crystal  space group  system  theory  remark  result  observed
ordered Rb0.5K0.5AuS  Amm2  As_S (6-fold site), 1/8 substitution  DFT-LDA  -  total spin magnetic moment of the cell 0.997 μB; largest on-site spin moment 0.240 μB  -
K2Li2S4Th(010) surface  C2/m  t_film = 4.1 Å  r2SCAN+SOC  doubtful: it includes the strain energy of another functional's geometry  E_surf 0.49 J/m^2  -
BiGeLiTe3  P3m1  Sb_Bi, 1/4 substitution  GGA-PBEsol  -  substitution energy E_sub 0.25 eV  -
Al2Np  Fd-3m  v_Np^{×}, periodic cell with 24 atoms  GGA-PBEsol  -  mean radial displacement of the defect's first coordination shell (positive outward) 0.008 Å; maximum host-atom displacement 0.015 Å  -
Br4Cl2TiTl2(110) surface  C2/m  t_film = 11.5 Å  HISS+SOC  -  calculated smallest direct gap 3.288 eV  -
GaAl6P4As3  Imm2  Si substituting for P (site 2 of 2), 1 in 8  GGA-PBEsol  doubtful  total spin magnetic moment of the cell 0.172 μB; largest on-site spin moment 0.029 μB  -
ordered In0.5Ga0.5AlS2Se  Cm  -  MS1  -  reciprocal of the direction-averaged inverse hole effective mass 0.934 m₀  -
Ca2Na3O6Ta(001) surface  Fddd  t_film = 14.6 Å  MVS  -  E_vac − E_CBM 0.39 eV  -
AsCoHf  Pnma  H_i^{×}, periodic cell with 24 atoms  r²SCAN  -  electronic DOS in a window of about ±0.4 eV centered on the Fermi energy 0.452 states/eV per atom  -
GeMgTa  P4/nmm  -  GGA-PBEsol  -  electronic DOS in a window of about ±0.2 eV centered on the Fermi energy 0.377 states/eV per atom  -
Cu3Mg2P  P63/mmc  C_P, 1/6 substitution  r²SCAN  -  cell length a 4.953 Å; c 7.656 Å; average distance from the dopant site to its 6 nearest neighbors 2.247 Å; change in average atomic volume -1.964 %  -
double perovskite Ba2O6ScTa  -  -  LDA (VWN)  -  calculated band-gap energy 3.05 eV  band gap 4.66 eV (powder, diffuse reflectance)
V2Pd2C  R-3m  -  GGA-PBEsol  -  elastic stiffness constant C33 382.7 GPa; elastic stiffness constant C44 75.95 GPa; polycrystalline Poisson's ratio ν (Hill average) 0.329; polycrystalline P-wave velocity 6.028 km/s; polycrystalline transverse sound velocity 3.045 km/s; Debye temperature from elastic constants 442.7 K  -
Zr2VS4Te2  Cm  sheet, 2 layers  HSE06+D3(BJ)  -  net spin moment 0.20 Bohr magnetons per atom  -
Fe15Pd  Pm-3m  H_i^{×}, periodic cell with 32 atoms  r²SCAN  -  electronic DOS in a window of about ±0.4 eV centered on the Fermi energy 0.604 states/eV per atom; spin polarisation in the vicinity of the Fermi level -57.35 %; total spin magnetic moment of the cell 80.74 μB; largest on-site spin moment 2.887 μB  -
Cd2Hg2ZnS5  Cm  neutral Cd-on-Hg antisite (site 1 of 2), 50-atom cell  HSE  -  calculated max. energy gap near EF 1.518 eV; calculated energy gap between occupied and unoccupied states 1.518 eV  -
RuTi2  Cmcm  -  PET-OMAD-S (machine-learned potential)  -  volume per atom 14.8 A^3/atom  -
CoFe6  I4/mmm  -  GGA-PBEsol  -  bulk modulus K 217 GPa  -
MoNb3Ru2  P4/mmm  v_Ru^{×}, pure-element reservoirs, 24-atom supercell  PET-OMat-S (machine-learned potential)  -  ΔEf 1.83 eV  -
Al2As4Ga5Sb3  P1  Sb_Al^{×} (next to 3 As and 1 Sb), periodic cell with 42 atoms  HSE  -  calculated energy gap between occupied and unoccupied states 0.000 eV; total spin magnetic moment of the cell 0.000 μB; largest on-site spin moment 0.000 μB  -
2H-Se2Ta  -  Cu_Ta, 1/8 substitution  PET-OMat-S (machine-learned potential)  doubtful: it includes the strain energy of another functional's geometry  substitution energy E_sub 2.99 eV  -
Al4Co4Rh2Ru2Ta3Ti  Fmm2  -  GGA-PBEsol  -  net spin moment 0.21 Bohr magnetons per atom  -
ordered In0.75Ga0.25N  I-42m  -  GGA-PBEsol  -  volume per atom 14.4 A^3/atom  -
Ti2Mo4Si5  C2/c  -  SG4  -  electronic DOS in a window of about ±0.4 eV centered on the Fermi energy 0.637 states/eV per atom  -